HSE gives BeCdSe₂ (Pmn2₁, No. 31) a volume of 22 Å3/atom.
GGA-PBEsol gives ordered ZnS₀.₄Te₀.₆ (I4̄m2, No. 119) a volume of 24 Å3/atom.
GFN1-xTB (tight binding) gives PdRu6 (C2/m) a volume of 14 Å3/atom.
GGA-PBEsol gives Ba₂ZnAsSb (P2₁/m, No. 11) a volume of 34 Å3/atom.
GGA-PBEsol gives Mg₄La₄Bi₃SbO₂ (Amm2, No. 38) a volume of 24 Å3/atom.
AM05 gives Ga₄NPAs₂ (I4̄2m, No. 121) a volume of 19 Å3/atom.
HSE gives Ba2ZnBi2 (Cmc21) a volume of 39 Å3/atom. As measured, Ba2ZnBi2 (Ibam) has a volume of 36.96 Å³/atom (200 K, diffraction).
GGA-PBEsol gives ordered Cd₀.₂₅Zn₀.₇₅S₀.₇₅Te₀.₂₅ (Cm, No. 8) a volume of 23 Å3/atom.
GGA-PBEsol gives TiPtO4 (I41md) a volume of 11 Å3/atom.
HSE gives La2Pd2SiGe3 (Amm2) a volume of 21 Å3/atom.
HSE predicts that HfNb₂WC₄ (Cm, No. 8) has a volume of 11 Å3/atom.
GGA-PBEsol gives BaRuTeO₆ (P312, No. 149) a volume of 15 Å3/atom.
r²SCAN gives MgLa₂Y (I4̄m2, No. 119) a volume of 33 Å3/atom.
r²SCAN gives ordered CuCNSe₀.₅S₀.₅ (Cm, No. 8) a volume of 18 Å3/atom.
GGA-PBEsol predicts that NbMo₆ (R3̄m, No. 166) has a volume of 16 Å3/atom.
r²SCAN predicts that MgCd₂Se₃ (Imm2, No. 44) has a volume of 28 Å3/atom.
rev-vdW-DF2 gives ordered Al₀.₆₂₅In₀.₃₇₅Se (Cm, No. 8) a volume of 27 Å3/atom.
r²SCAN predicts that Co4Cu3NiP4 (I-42m) has a volume of 11 Å3/atom.
PET-OMAD-S (machine-learned potential) predicts that SrAu₄ZnIn (I4̄m2, No. 119) has a volume of 20 Å3/atom.
GGA-PBEsol gives Pb₄S₇O (R3, No. 146) a volume of 25 Å3/atom.
BEEF-vdW predicts that SrFeSn3 (Fmm2) (remark: doubtful) has a volume of 26 Å3/atom.
optB88-vdW gives Pb2SeTe (I41/amd) a volume of 32 Å3/atom.
GGA-PBEsol gives Pd₃NiSiGe₃ (Pm, No. 6) a volume of 15 Å3/atom.
GGA-PBEsol predicts that TaTiCo₃Ru₃ (Pm, No. 6) has a volume of 13 Å3/atom.
SevenNet-0 (machine-learned potential) gives TiNbFe₄ (P3̄m1, No. 164) a volume of 13 Å3/atom.
SevenNet-l3i5 (machine-learned potential) gives AlGa₂PAs₂ (C2/m, No. 12) a volume of 18 Å3/atom.
r²SCAN predicts that V₅Mo₂ (C2/m, No. 12) has a volume of 14 Å3/atom.
PET-OMAD-S (machine-learned potential) predicts that Cd4BeSTe4 (Cm) has a volume of 30 Å3/atom.
GGA-PBEsol gives CsRb₂In₉ (I4̄m2, No. 119) a volume of 34 Å3/atom.
r²SCAN predicts that Pd6Sn2Si (P-62m) has a volume of 16 Å3/atom.
r²SCAN gives Si (P4₃2₁2, No. 96) a volume of 18 Å3/atom. Measurements on Si (Fd-3m) find a volume of 20.02 Å³/atom (298 K, diffraction).
GGA-PBEsol predicts that BaSrHfS₄ (Cmmm, No. 65) has a volume of 26 Å3/atom.